Sc4Se4S (I4/m, #87); DFT (r2SCAN); volume: 21.6 Å³/atom
VCsOF4 (P4, #75); r²SCAN+rVV10; volume: 17.7 Å³/atom [lab value: VCsOF4 (Pnma): volume 17.43 Å³/atom (diffraction)]
YSCl (Pmmn); r²SCAN+D4; volume: 26.9 Å³/atom
Al2Tc2Ti (I4/mmm, #139); DFT (PBEsol); volume: 14.3 Å³/atom
In5Ca2Si (P4/mmm, #123); DFT (r2SCAN); volume: 24.5 Å³/atom
AgLa2SBr5 (Pm, #6); DFT (r2SCAN); volume: 27.5 Å³/atom
KSrBi (P4/nmm); r²SCAN+rVV10; volume: 45.0 Å³/atom
RhCaSb (Pnma, #62); DFT (r2SCAN); volume: 21.7 Å³/atom
Y2HfZrSb2 (P-4m2); DFT (r2SCAN); volume: 25.3 Å³/atom
RhNiCa2H5 (P4/mmm, #123); DFT (PBEsol); volume: 9.9 Å³/atom
CdBiAgSe3 (C2/m, #12); r²SCAN+rVV10; volume: 23.8 Å³/atom
PbPdC4N4 (P2/c, #13); r²SCAN+rVV10; volume: 17.5 Å³/atom
Zr2BTe (P63/mmc, #194); r²SCAN+rVV10; volume: 19.3 Å³/atom
Cu4Zr3Ge2 (P-62m, #189); DFT (r2SCAN); volume: 15.8 Å³/atom
PbCsClF2 (P4mm, #99); r²SCAN+rVV10; volume: 27.1 Å³/atom
WNa4Cs2O6 (P-3m1, #164); DFT (r2SCAN); volume: 16.1 Å³/atom
Ni5LaH4 (P3m1, #156); DFT (r2SCAN); volume: 9.6 Å³/atom
Li2Pd3Cu2 (P-3m1); DFT (r2SCAN); volume: 13.3 Å³/atom
TaThN3 (Imma, #74); DFT (r2SCAN); volume: 13.1 Å³/atom
CsK2OI (P4/mmm); r²SCAN+rVV10; volume: 32.8 Å³/atom
Ca2TaWN4 (P-6m2); DFT (r2SCAN); volume: 11.6 Å³/atom
BiMgSb2 (P4/mmm, #123); r²SCAN+rVV10; volume: 28.2 Å³/atom
Sn2BaTe2S (Pmn21, #31); DFT (r2SCAN); volume: 33.2 Å³/atom
Ti2TaB4 (Pmm2); DFT (r2SCAN); volume: 9.8 Å³/atom
CsBr3 (Pnma, #62); r²SCAN+rVV10; volume: 37.9 Å³/atom
Mo3InSe3 (P63/m, #176); r²SCAN+rVV10; volume: 21.9 Å³/atom
KSbS2 (P21/c); r²SCAN+rVV10; volume: 29.8 Å³/atom
Ti2H3 (P-4m2, #115); DFT (PBEsol); volume: 8.1 Å³/atom
BiCrS3 (R3c); r²SCAN+rVV10; volume: 20.8 Å³/atom
CoRb2H5 (P4/mmm, #123); DFT (r2SCAN); volume: 16.1 Å³/atom
KCuThTe3 (Cmcm); DFT (r2SCAN); volume: 33.7 Å³/atom
TiGeO4 (Cmmm, #65); DFT (r2SCAN); volume: 9.9 Å³/atom